First-principles data

La4H11F in Cm / r²SCAN / mean atomic volume: 12.4 Å^3/atom
Sc₂AsBi in P4/mmm, No. 123 / PBEsol / bulk modulus: 76 GPa
CoNi3Ag4 in R3m / EAM (force field) / bulk modulus: 128 GPa
SnSrTeO₆ in P312, No. 149 / r²SCAN / ΔHf: -2.01 eV atom⁻¹
C₂₆H₁₆S₂ in P2/c, No. 13 / r2SCAN+D3(BJ) / length of lattice vector a: 19.05 Å / b: 6.179 Å / lattice constant c: 7.780 Å / ρ: 1.454 g/cm^3 / average nearest-neighbor distance: 1.184 Å / cell angle beta (conventional cell): 101.7 °; vs measured: a = 18.924, b = 6.293, c = 7.916 Å (single crystal, 173 K, single-crystal X-ray diffraction, on the paper's own axes)
hexagonal lithium antimonide in P6₃/mmc, No. 194, +2.4% biaxial strain in the (0001) plane / rSCAN / mean atomic volume: 20.8 Å^3/atom; vs measured: unstrained Li3Sb (P63/mmc): volume 19.88 Å³/atom (diffraction)
L11 silver antimony telluride / HSE12 / calculated band-gap energy: 0.00 eV; vs measured: AgSbTe2 (alloy, Fm-3m): band gap 0.38 eV (infrared diffuse reflectance edge)
ordered YAs₀.₅Sb₀.₅ in P4/mmm, No. 123 / r²SCAN / mean atomic volume: 27.4 Å^3/atom
GeClBr in C2/m / DD-PBE0 / calculated direct gap Eg,dir: 3.843 eV
Co₄SrBaP₈ in P4/mmm, No. 123, at 6 GPa / MACE-MPA-0 (machine-learned potential) / mean atomic volume: 16.2 Å^3/atom
TiSn2Se6, sheet, +1% biaxial strain in its plane / r²SCAN / ionization potential (IP): 6.12 eV
C₈H₈O₂Te₂ in P1̄, No. 2, at 3 GPa / HLE17 / density of states within about 0.4 eV of the Fermi energy: 0.095 states/eV per atom